Simulation summary

Crystal	Space group	Case	Functional	Remark	V/N [Å^3/atom]	expt.
YScIn2N4	I4/mmm	at 8 GPa	r2SCAN	-	12.4	-
V2Ni	Fmmm	-	r2SCAN-L	-	12.3	-
Cu4ZrTe4	I-42m, tetragonal	-	PET-OMAD-S (machine-learned potential)	-	24.1	-
Pt3Si	I4/mcm	-	PBEsol	-	14.5	-
Y3Ni2Au	P4/mmm	-	BEEF-vdW	-	21.0	-
CaPdGe	P63/mmc, hexagonal	-	GAM	doubtful: it relaxed to a cell whose proportions differ from the given one's by over 8%	21.1	-
chalcopyrite ZnSnN2	-	-1% uniaxial deformation along [001]	PET-MAD-S 1.6 (machine-learned potential)	-	13.4	-
MoN2	P6422, hexagonal	-	MACE-MPA-0 (machine-learned potential)	-	21.4	-
Ba2CdSb2	Cmc21, orthorhombic	-	PBEsol	-	36.6	-
ordered Cd0.5Hg0.25Zn0.25Te	Cm, monoclinic	-	WC	-	33.4	-
MgY2ScN	P4/mmm, tetragonal	-	BLYP	-	22.2	-
Sc2ZnGeO6	R3, rhombohedral	-	LDA	-	10.4	-
Ga4Al2P3As3	P-4m2, tetragonal	+3% uniaxial deformation along [100]	PBEsol	-	21.8	-
Ag7AuSn2Sb2	Fmm2	-	r2SCAN	-	20.8	-
RuO4	C2/c, monoclinic	P = 6 GPa	r2SCAN+D3(BJ)-ATM+SOC	-	12.2	-
chalcopyrite ZnSnAs2	-	+1% (001) biaxial strain	HSE06	-	25.8	unstrained ZnSnAs2 (I-42d): volume 25.04 Å³/atom (diffraction)
ordered YSb0.25As0.75	Pm-3m, cubic	-	PET-OMAD-S (machine-learned potential)	-	25.1	-
C15 ZrCo2	Fd-3m, cubic	-	LDA	-	12.8	volume 13.89 Å³/atom (diffraction)
Sb2Se3	C2/m, monoclinic	-	r2SCAN+D3(BJ)	-	27.1	Sb2Se3 (Pnma): volume 27.09 Å³/atom (diffraction)
NbMoPd	P4/nmm, tetragonal	-2% (001) biaxial strain	PBEsol	-	15.6	-
NiCuSb2	P-3m1, trigonal	-	HISS	-	18.1	volume 18.26 Å³/atom (diffraction)
NbW3Al4	Pm, monoclinic	-	LDA	-	15.1	-
TaInO2	R-3m, rhombohedral	-	HISS	-	14.4	-
ordered LaP0.5Sb0.5	P4/mmm, tetragonal	-	r2SCAN+rVV10	-	31.4	-